Simulation summary

| Formula | Space group | lab value | Theory | Result |
|---|---|---|---|---|
| Ti₆Co₇ | R-3m, no. 166 | - | DFT-r2SCAN | (ρλ)_max (worst transport axis) 34.8 ×10⁻¹⁶ Ω m²; spin polarization of the current 31 % |
| C₈H₅FO₄ | P2₁/m, no. 11 | - | r²SCAN+rVV10 | V_zz(F) 27.8 ×10²¹ V/m²; EFG asymmetry (F) 0.20 |
| Sr₃In₄Bi₄ | Immm, no. 71 | - | r²SCAN+rVV10 | elastic constant C11 50.5 GPa; elastic constant C12 29.0 GPa; elastic constant C13 23.2 GPa; elastic constant C22 59.7 GPa; elastic constant C23 28.7 GPa; elastic constant C33 64.7 GPa |
| ScRuIrGa | F-43m, no. 216 | - | DFT-r2SCAN | Sc 3d partial density of states at the Fermi level per eV per Sc atom 0.43; Ru 4d partial density of states at the Fermi level per eV per Ru atom 1.06; Ir 5d partial density of states at the Fermi level per eV per Ir atom 0.46; Ga 4s partial density of states at the Fermi level per eV per Ga atom 0.12; Ga 4p partial density of states at the Fermi level per eV per Ga atom 0.43 |
| LaNiIn | C2/m, no. 12 | - | DFT-r2SCAN | La 5d partial density of states at the Fermi level per eV per La atom 0.65; La 4f partial density of states at the Fermi level per eV per La atom 0.059; Ni 3d partial density of states at the Fermi level per eV per Ni atom 0.39; In 5s partial density of states at the Fermi level per eV per In atom 0.027; In 5p partial density of states at the Fermi level per eV per In atom 0.26 |
| CaYIrO₆ | P-31c, no. 163 | - | DFT-r2SCAN | V_zz(O) 6.15 ×10²¹ V/m²; EFG asymmetry (O) 0.42; abs(C_Q) for O 3.81 MHz; frequency of the uppermost O NQR line 1.11 MHz |
| Ca₂IrCu₃Ga₄ | P-4m2, no. 115 | - | DFT-r2SCAN | ΔE_f -0.43 eV atom⁻¹ |
| Am₂OCl₈ | Immm, no. 71 | - | r²SCAN+rVV10 | ΔE_f -1.56 eV atom⁻¹ |
| 3R-MoSeS | - | - | r²SCAN+rVV10 | molybdenum 4d occupation number per atom 5.2; centroid of the occupied Mo 4d PDOS (E_VBM = 0) -3.40 eV; selenium 4p occupation number per atom 4.2; centroid of the occupied Se 4p PDOS (E_VBM = 0) -3.74 eV; sulfur 3p occupation number per atom 4.3; centroid of the occupied S 3p PDOS (E_VBM = 0) -3.91 eV |
| CaMoO₄ | I4₁/amd, no. 141 | CaMoO4 (tetragonal scheelite, I41/a): band gap 4.5 eV (single crystal, optical absorption) | DFT-HSE06 | theoretical E_gap 5.28 eV |
| V₆GaAs | Pm-3, no. 200 | - | DFT-r2SCAN | cell volume per atom 13.2 A^3/atom |
| Sr₃Zn₄Ga₂ | C2/m, no. 12 | - | DFT-r2SCAN | elastic constant C46 9.4 GPa |